1. rhombohedral dicalcium nitride (Ca2N) [R-3m, rhombohedral], +1.5% biaxial strain in the (0001) plane, other dimensions held: revPBE (remark: without LO-TO splitting) highest zone-center phonon 376 cm-1
2. hexagonal lithium phosphide, -1% biaxial strain in the (11-20) plane: DFT (PBEsol) electron effective mass 0.28 m_e
3. TaRhAl2 [P4/mmm]: RPBE volume 15.6 Å³/atom
4. cubic YAg2Cd [Fm-3m, cubic], on the lattice of MgAg2Cd: DFT (PBEsol) density of states within about 0.2 eV of the Fermi level 0.611 states/eV per atom, mean Fermi velocity 5.306 10⁵ m/s
5. hexagonal lutetium (Lu) [P6_3/mmc, hexagonal]: DFT (PBEsol) density of states within about 0.2 eV of the Fermi level 1.638 states/eV per atom, mean Fermi velocity 3.048 10⁵ m/s, shear modulus (Hill average) 35.40 GPa, Young's modulus (Hill average) 86.01 GPa, elastic constant C11 99.34 GPa, elastic constant C12 30.08 GPa [expt.: shear modulus 27.1 GPa (hcp, 300 K), Young's modulus 68.6 GPa (CRC handbook value), C11 86.23 GPa (hcp, single crystal, 300 K, adiabatic), C12 32 GPa (hcp, single crystal, 300 K, adiabatic)]
6. rock-salt zirconium carbide [Fm-3m, cubic]: rev-vdW-DF2 density of states within about 0.2 eV of the Fermi level 0.152 states/eV per atom, mean Fermi velocity 5.658 10⁵ m/s
7. tetragonal TiNbCN [P4/mmm, tetragonal]: DFT (PBE) calculated band gap 0.00 eV
8. B1 lanthanum antimonide: DFT (PBEsol) volume 33.5 Å³/atom [expt.: volume 34.35 Å³/atom (diffraction)]
9. 3C-SiC [F-43m], +4.5% biaxial strain in the (110) plane: EDIP (force field) energy relative to the unstrained cell 60.73 meV/atom, mean in-plane stress, positive in tension 19.42 GPa
10. Na [P63/mmc]: DFT (PBEsol) resistivity times mean free path, ρλ (mean over directions) 13.99 10⁻¹⁶ Ω m², resistivity times mean free path, ρλ (in the basal plane) 13.98 10⁻¹⁶ Ω m², resistivity times mean free path, ρλ (along c) 14.02 10⁻¹⁶ Ω m², Poisson's ratio (Hill average) 0.331, longitudinal speed of sound in a polycrystal 3.354 km/s, transverse speed of sound in a polycrystal 1.684 km/s [expt.: Na (Im-3m): Poisson's ratio 0.315, longitudinal speed of sound 3.305 km/s, transverse speed of sound 1620 m/s]
11. tetragonal TlInSe2 [I4/mcm]: DFT (PBEsol) elastic constant C13 17.52 GPa, elastic constant C33 78.86 GPa, elastic constant C44 12.98 GPa, Poisson's ratio (Hill average) 0.288, longitudinal speed of sound in a polycrystal 2.616 km/s, transverse speed of sound in a polycrystal 1.428 km/s [expt.: C13 8.93 GPa (single crystal, ultrasonic pulse-echo overlap), C33 83.54 GPa (single crystal, ultrasonic pulse-echo overlap), C44 11.88 GPa (single crystal, ultrasonic pulse-echo overlap)]
12. LaCuSb2 [P4/nmm]: DFT (PBEsol) lowest optical phonon at the zone centre (negative if imaginary) 39.83 cm⁻¹
13. tetragonal HgZn2SeTe2 [I-4m2, tetragonal]: DFT (LDA) formation energy -0.37 eV/atom
14. B3 zinc oxide, -1.2% uniaxial strain along [110]: PBE+D3(BJ) electron effective mass 0.12 m_e [expt.: unstrained ZnO (hexagonal, P63mc): electron mass 0.27 m_e (300 K)]
15. CaAl2Si2 [P-3m1]: optB88-vdW density of states within about 0.2 eV of the Fermi level 0.118 states/eV per atom
16. hexagonal hafnium diboride: PET-OMAD-S (machine-learned potential) volume 9.8 Å³/atom [expt.: volume 9.90 Å³/atom (diffraction)]
17. tetragonal NbWC [P4/nmm, tetragonal]: SevenNet-0 (machine-learned potential) volume 13.1 Å³/atom
18. rhombohedral BeHgS2 [R3m, rhombohedral]: DFT (PBEsol) (remark: without LO-TO splitting) highest zone-center phonon 591 cm-1
19. trigonal InBPSb [P3m1, trigonal]: HSEsol calculated smallest direct gap 1.170 eV
20. tetragonal In2AlP2As [I-4m2, tetragonal]: GW (G0W0 from PBE) calculated band gap 1.58 eV
21. rock-salt strontium oxide [Fm-3m, cubic], +2.25% biaxial strain in the (001) plane: DFT (PBEsol) lowest optical phonon at the zone centre (negative if imaginary) 153.4 cm⁻¹
22. rhombohedral NaO3Br [R3m, rhombohedral]: DFT (PBEsol) formation energy -0.66 eV/atom [expt.: NaO3Br (P213): formation enthalpy -334.1 kJ/mol (298.15 K, National Bureau of Standards evaluation of thermochemical measurements)]
23. B2 MgPd: DFT (r2SCAN) formation energy -0.72 eV/atom
24. zinc-blende BeS [F-43m]: DFT (PBEsol) volume 14.1 Å³/atom